With PBE, we obtain for TaVN in P4/nmm a unit-cell parameter a of 3.070 angstrom, a cell parameter along the c axis of 7.469 angstrom, a crystal density of 11.60 g cm⁻³, a mean distance to the closest neighbouring atom of 2.137 angstrom and a shortest interatomic distance of 2.110 angstrom.

With SevenNet-0 (machine-learned potential), we obtain for V(Nb)⁰ in MoNbN₂ in P6̄m2 (48-site supercell, all Δμ = 0 relative to the elemental phases) a formation energy of -0.3 eV.

Calculations on LuLa in P-6m2 with PBEsol yield a volume of 31 A^3/atom.

With PET-OMat-S (machine-learned potential), we obtain for a (112̄0)-oriented GeSnSSe surface in R3m (4.0 Å slab) a surface energy per unit area of 0.1 J/m².

With PBEsol, we obtain for a (112̄0)-oriented MgSiN₂ surface in R3m (4.6 Å slab) a mean distance to the closest neighbouring atom of 1.761 angstrom, a film thickness (nucleus to nucleus) of 3.520 angstrom and a shortest interatomic distance of 1.631 angstrom.

With PBE, we obtain for a (001)-oriented ZrHf₂C₃ surface in Immm (5.0 Å slab) an E_vac − EF of 3.7 eV.

With optB88-vdW, we obtain for Bi(As) (7-fold site) in ZrAs₂ in Pnma (1 out of 16) an electronic density of states near the Fermi level (within about 0.4 eV) of 0.204 states/eV per atom.

With PBEsol, we obtain for InZr₂C MAX phase a volume of 18 A^3/atom.

Calculations on the (11-20) surface of AlYO3 in P3m1 (5.0 Å film) with LDA yield a surface energy per unit area of 0.7 J/m².

Calculations on the (10-10) surface of wurtzite MgTe in P63mc (4.0 Å film) with PET-OMAD-S+D3(BJ) (machine-learned potential) yield a surface energy per unit area of 0.5 J/m².

With HSE06@PBE, we obtain for a (112̄0)-oriented wurtzite MgSe surface in P6₃mc (8.4 Å slab) an electron affinity (EA) of 3.2 eV.

Calculations on a (110)-oriented Ga₆NbTa surface in Cmme (9.2 Å slab) with MACE-MPA-0 (machine-learned potential) yield a surface energy per unit area of 1.2 J/m².

With PBE, we obtain for Ti2MnB6 in R-3m a bulk elastic modulus of 230 GPa.

Calculations on V(N)⁰ in MoHfN₂ in P6̄m2 (36-site supercell, all Δμ = 0 relative to the elemental phases) with revPBE (remark: doubtful: it includes the strain energy of another functional's geometry) yield a formation energy of 0.5 eV.

With r²SCAN, we obtain for MgGeP₂ in Pna2₁ a unit-cell parameter a of 6.745 angstrom, a b-axis lattice constant of 8.107 angstrom and a cell parameter along the c axis of 6.479 angstrom.

With PBE+D3, we obtain for a (010)-oriented Al₂GaInSb₄ surface in Cm (6.6 Å slab) (remark: doubtful: it includes the strain energy of another functional's geometry) a surface energy per unit area of 0.7 J/m².

With WC, we obtain for a (110) film of AuIn2 (about 9 Å thick, with Pt for the outermost Au) an E_vac − EF of 4.3 eV.

Calculations on a neutral In vacancy in Ag6InSn in P4/mmm (32-atom cell, from the pure elements) with r²SCAN yield a formation energy of 0.8 eV.

With MACE-MPA-0 (machine-learned potential), we obtain for TiTa₃ in Fm3̄m a volume of 18 A^3/atom.

Calculations on Co2Pd in P-3m1 with LDA yield a unit-cell parameter a of 2.568 angstrom, a cell parameter along the c axis of 6.143 angstrom, a crystal density of 10.62 g cm⁻³, a mean distance to the closest neighbouring atom of 2.434 angstrom and a shortest interatomic distance of 2.367 angstrom.

Calculations on beta-Co with CHGNet 0.3.0 (machine-learned potential) yield a volume of 11 A^3/atom. When it is measured, the volume is 11.13 Å³/atom (291 K, diffraction).

With PBE, we obtain for the (111) surface of L12 Ni3Fe in Pm-3m (6.1 Å film) (remark: doubtful) a degree of spin polarisation around EF of -55.38 %.

Calculations on a (001)-oriented rock-salt BaO surface in Fm3̄m (5.5 Å slab) with WC yield an ionization energy of 2.4 eV. In experiments on BaO (Fm-3m), the ionisation energy is 5 eV (photoemission threshold).

Calculations on SnInCuO₄ in Imma with LDA yield a magnetic moment of 0.0 Bohr magnetons per atom.

With PBE, we obtain for the (100) surface of MgNiF4 in Cmmm (9.9 Å film) an ionization energy of 6.9 eV.

With PBE, we obtain for P(B)⁰ (4-fold site) in B₂NP in P3m1 (36-site supercell, all Δμ = 0 relative to the elemental phases) a formation energy of 5.4 eV.

Calculations on SnHfGeSiO8 in Pm with PBEsol yield a direction-averaged hole mass mh (harmonic mean) of 1.714 mₑ, a Hill-averaged shear modulus GH of 118.1 GPa, a Hill-averaged Young's modulus of 302.7 GPa, a frequency of the highest optical mode at Γ in the computed cell of 840.7 1/cm, a Voigt-Reuss-Hill Poisson ratio ν_VRH of 0.282 and a longitudinal sound velocity vl (polycrystalline) of 7.462 km s⁻¹.

With HSE03, we obtain for a (112̄0)-oriented Zn₃BeS₃Se surface in P3m1 (7.5 Å slab) an ionization energy of 6.5 eV.

Calculations on Ga₂MgO₄ in R3m with PBEsol yield a calculated widest gap in the density of states around EF of 2.511 eV and a calculated energy of the lowest unoccupied state relative to the highest occupied state of 2.511 eV.

Calculations on a (112̄0)-oriented InBPSb surface in P3m1 (5.9 Å slab) with PET-MAD-S 1.6+D3(BJ) (machine-learned potential) yield a surface energy per unit area of 0.8 J/m².

Calculations on ReVS₄ in P6̄m2 with LDA yield an electronic density of states near the Fermi level (within about 0.4 eV) of 0.716 states/eV per atom.

Calculations on Sn₂AuIrZr₂ in R3m with PBEsol yield a calculated direct band gap of 1.425 eV.